First-principles data

Compound	Space group	Case	Theory	Result	measured
K2Li2ThO4	C2/m	-1.5% biaxial strain in the (001) plane	DFT-PBEsol	maximum distance from Li to its first-shell neighbors 2.096 angstrom; lattice strain Δd/d0 of the (001) planes 0.719 %	-
SrSnSSe	P4/mmm	on the lattice of SrPbSSe	PET-OMat-S (machine-learned potential)	lowest optical phonon frequency at Γ (imaginary shown as negative) -121.1 cm^-1	-
Ca2AlBiO6	I4/m	-	DFT-PBEsol	CBM effective mass 0.37 m₀	-
BaMgAl3	I-4m2	-	optB88-vdW	lowest optical phonon frequency at Γ (imaginary shown as negative) 106.4 cm^-1	-
BaHfN2	I-42d	-	DFT-r2SCAN	εs 15.7	-
HfGeO4	I41/a	+2.4% biaxial strain in the (001) plane	DFT-PBEsol	εs 18.6	-
In3Al2PSb4	R3m	-	DFT-PBEsol	cell volume per atom 30.4 Å³ per atom	-
PbZrO3	P21/m	-	DFT-r2SCAN	lowest optical phonon frequency at Γ (imaginary shown as negative) 45.73 cm^-1; direction-averaged optical dielectric constant 5.748; isotropically averaged refractive index n(λ → ∞) 2.397	PbZrO3 (Pbam): electronic permittivity = 4.8, refractive index = 2.18 (at 589 nm, middle principal value)
Ta2CrIr	P4/mmm	at 8 GPa	DFT-HSE06	density of states within about 0.2 eV of the Fermi energy 0.485 states/eV per atom; average vF 4.403 10⁵ m/s	-
Mg6SO3Se2	P1	at 3 GPa	evGW0@r2SCAN	calculated bandgap 4.81 eV	-
Bi4AsPSe3S	Cm	-	DFT-PBEsol	B0 39 GPa	-
NbTiN2	Pmc21	-	AM05	density of states within about 0.2 eV of the Fermi energy 0.601 states/eV per atom	-
Sc4As3Se	Cmmm	on the lattice of Sc4As3S	MS0	density of states within about 0.2 eV of the Fermi energy 0.215 states/eV per atom	-
alpha-SnS	-	-	DFT-r2SCAN	a-axis length 11.34 angstrom; unit-cell parameter b 3.955 angstrom; c 4.549 angstrom; D_calc 4.908 g/cm3; mean nearest-neighbor separation 2.638 angstrom; minimum first-shell distance around S 2.638 angstrom	a = 11.201, b = 3.988, c = 4.332 Å (powder XRD, on the paper's own axes), density = 5.22 g/cm³ (orthorhombic, 298 K)
Cd2SnSiAs4	I-4	-	DFT (LDA)	heat of formation -0.09 eV atom⁻¹	-
SrCaSn2O6	Amm2	-	DFT-PBEsol	modulus of rigidity (Hill average) 71.29 GPa; modulus of elasticity (Hill average) 182.1 GPa; highest zone-center phonon frequency of the computed cell 662.0 cm^-1; alloy formation enthalpy from the Cmcm parent compounds CaSnO3 and SrSnO3 5.026 meV atom⁻¹; isotropic Poisson ratio (VRH) 0.277; longitudinal sound velocity vl (polycrystalline) 6.186 km s⁻¹	-